Simulation summary

[DFT-PBE] HgMg5SSe2Te3 (Cm): hole mass (harmonic mean over directions) = 0.408 m_e
[WC] In2NP (Pmc21), (1 1 0) surface, 16.6 Å film (remark: doubtful: it includes the strain energy of another functional's geometry): surface energy = 0.72 J/m2
[DFT-PBEsol] BaIr2P2 (I4/mmm), (1 0 1) surface, 11.3 Å film: density of states within about 0.2 eV of the Fermi level = 0.387 states/eV per atom
[DFT-PBEsol] zinc-blende CuCl (F-43m), (110) surface, 5.6 Å film: ionization potential = 5.33 eV
[DFT-PBEsol] rock-salt AgCl (Fm-3m): volume = 20.2 Å³/atom [experiment: volume = 21.33 Å³/atom (diffraction)]
[PBE+D3(BJ)] ordered In0.75Ga0.25Se (Pm), freestanding sheet, 2 layers: cleavage energy = 0.31 J/m2
[DFT-PBE] AlAs, (001)-oriented film, about 8 Å thick, with Ga for the outermost Al: work function = 4.72 eV
[DFT-r2SCAN] TaWO4 (Pmmm): formation energy = -2.39 eV/atom